Task: estimate the hybrid DFT (HSE06) result for cuspidine-type Ga$_{2}$La$_{4}$O$_{9}$.
Answer: calculated least direct gap 5.37 eV, calculated band gap with spin-orbit coupling 5.36 eV, density 5.70 g/cm³ and energy above competing phases -20 meV/atom

Task: estimate the DFT (r2SCAN) result for Zn$_{6}$Ni (space group Cmcm).
Answer: net moment 0.0 μB/atom

Q: What does DFT (r2SCAN) give for Nb$_{2}$CH$_{2}$ (space group P$\bar{3}$m1)?
A: The net moment is 0.0 μB/atom.

Q: What does r2SCAN+rVV10 give for BeZnTe$_{2}$ (space group P$\bar{4}$m2)?
A: The elongation of the equilibrium shape is 1, the flatness of the equilibrium shape is 1.01, the share of the equilibrium shape on its main form of face is 69 %, the mean surface energy of the equilibrium shape is 0.489 J/m², the formation energy of a 5 nm particle is -0.377 eV per atom and the sphericity of the equilibrium shape is 0.90.

Task: estimate the r2SCAN+rVV10 result for Pd$_{3}$CaB (space group Pm$\bar{3}$m) (without spin polarization).
Answer: energy of formation -0.5 eV/atom

Q: What does DFT (r2SCAN) give for Rh$_{5}$CrMg$_{2}$B$_{2}$ (space group P4/mbm)?
A: The energy of formation is -0.5 eV/atom.

Q: What does DFT (r2SCAN) give for Mo$_{3}$W$_{2}$Ta$_{4}$ (space group P$\bar{3}$m1)?
A: The net moment is 0.0 μB/atom.

Q: What does DFT (r2SCAN) give for Hf$_{5}$Si$_{3}$(0001) surface (space group P6$_{3}$/mcm)?
A: The work function is 3.4 eV.

Task: estimate the BEEF-vdW, on RPBE's structures result for TaHf$_{2}$N$_{4}$(100) surface (space group Fd$\bar{3}$m).
Answer: adsorption energy of H by BEEF-vdW -0.67 eV

Task: estimate the DFT (r2SCAN) result for P at infinite dilution in Ti$_{4}$HfN$_{6}$ (space group Cmcm).
Answer: heat of solution of P on N's site 3.82 eV, heat of solution of P on N's site at saturation 5.61 eV and change of volume by one atom of P on N's site 11.3 Å³

Q: What does r2SCAN+U give for rutile SnO2 (space group P42/mnm)?
A: The volume is 12 Å³/atom.
Experimentally, it has a volume of 11.92 Å³/atom (diffraction).

Q: What does DFT (r2SCAN) give for α-AgMgSb?
A: The energy of formation is -0.3 eV/atom.

Task: estimate the DFT (r2SCAN) result for rutile-type ZrO$_{2}$(110) surface (space group P4$_{2}$/mnm).
Answer: adsorption energy of whole H2 in r2SCAN -0.22 eV

Task: estimate the DFT (r2SCAN) result for an interstitial Mg atom (Mg$_{\mathrm{i}}$) in Zr$_{3}$YN$_{4}$ (space group Pm$\bar{3}$m).
Answer: volume that one added Mg atom takes up 18.3 Å³ and change of the cell's net moment with one Mg atom added 0.00 μB

Task: estimate the r2SCAN+rVV10 result for YLa$_{2}$O$_{3}$(0001) surface (space group P$\bar{3}$m1).
Answer: surface energy 1.3 J/m2

Q: What does the study of doping limits (r2SCAN+rVV10, against HSE06's band edges) give for SnGa$_{2}$Te (space group I$\bar{4}$2d)?
A: The n-type doping limit below the conduction-band bottom is 0.168 eV and the p-type doping limit above the valence-band top is -0.16 eV.